Simulation summary

| Compound | Space group | System | Theory | Remark | Computed energy band gap [eV] | expt. |
|---|---|---|---|---|---|---|
| Sc3BiAs4O16 | No. 3 | - | HISS | - | 5.78 | - |
| MgS (magnesium sulfide) | No. 136 | - | PBEsol+D3 | - | 3.36 | - |
| BaZn2GeAs | No. 107 | - | DFT-HSE06 | - | 0.00 | - |
| Sn5Si3 | No. 8 | - | SG4 | - | 0.00 | - |
| CrIr | No. 51 | - | DFT-HSE06 | - | 0.00 | - |
| Sn2Pb3Se6 | C2 | - | DFT-HSE06 | - | 0.61 | - |
| MgBi2O6 | P42/mnm | +1% biaxial strain in the (001) plane, other dimensions held | DFT-PBEsol | - | 0.00 | MgBi2O6 (P42/mnm): optical gap 1.8 eV (at an unstated temperature, on a degenerate n-type polycrystal) |
| CsRbAgSb | P21/m | - | B3LYP | - | 2.14 | - |
| MgGaBi | No. 216 | - | DFT-PBEsol | - | 0.23 | - |
| AlAs (aluminum arsenide) | - | ε_biax = +1.5% in the (001) plane, all other strains zero | DFT-HSE06 | - | 2.07 | unstrained AlAs (cubic, F-43m): band gap 2.16 eV (indirect) |
| BaO2 (barium peroxide) | No. 71 | - | HISS | - | 4.84 | - |
| SrIrGe2 | No. 166 | +2.25% (0001) biaxial strain | HSE12s | - | 0.00 | - |
| Ba2Nb2O7 | No. 12 | under an applied pressure of 12 GPa | AM05 | - | 2.80 | - |
| KBiS2 (potassium bismuth sulfide) | No. 164 | - | revPBE0 | - | 2.62 | KBiS2 (R-3m): band gap 1.55 eV (powder, diffuse reflectance) |
| GaGeO3 | No. 162 | - | DD-RSH-CAM | - | 5.22 | - |
| AuCu3Hg4 | No. 123 | with the lattice vectors of AuCu3Zn4 | DFT-r2SCAN | - | 0.00 | - |
| AlIn3P2AsSb | No. 1 | under uniaxial strain of -1% in the [010] direction | DFT-PBEsol | - | 0.48 | - |
| Cu2Al | No. 225 | - | MS2 | - | 0.00 | - |
| AgGeSiAsP2 | P1 | - | DFT-HSE06 | doubtful | 0.22 | - |
| Hg7S2Te5 | No. 160 | - | DFT-r2SCAN | - | 0.00 | - |
| CdZn2O3 | No. 36 | - | DFT-HSE06 | - | 1.80 | - |
| LuBrI2 | P21/m | -1.5% biaxial strain in the (010) plane | r2SCAN0 | - | 4.42 | - |
| NiZrF6 | No. 225 | - | PBE0-1/3 | - | 9.03 | - |
| Sr2CaMg3 | No. 123 | - | HSE12 | - | 0.00 | - |
| ScIr2In | No. 123 | - | DFT-HSE06 | - | 0.00 | - |
| Ag3AuSe2 | R32 | - | DD-RSH-CAM | - | 1.71 | Ag3AuSe2 (I4132): band gap 0.9 eV (powder, diffuse reflectance) |
| Mg4Au4GaHg3 | P-43m | - | DFT-r2SCAN | - | 0.00 | - |
| CoNi3 | No. 166 | - | DFT-PBEsol | - | 0.00 | - |
| In2GaTe2Se | No. 164 | +1.5% (11-20) biaxial strain | optPBE-vdW | - | 0.00 | - |
| Lu4N2TeSSe | Cm | - | SCAN0 | - | 2.80 | - |
| Ca2Os2Ge2C | C2/m | on the lattice of Ca2Fe2Ge2C | DFT-HSE06 | - | 0.00 | - |
| SrVF6 | No. 166 | - | DFT-r2SCAN | - | 0.75 | - |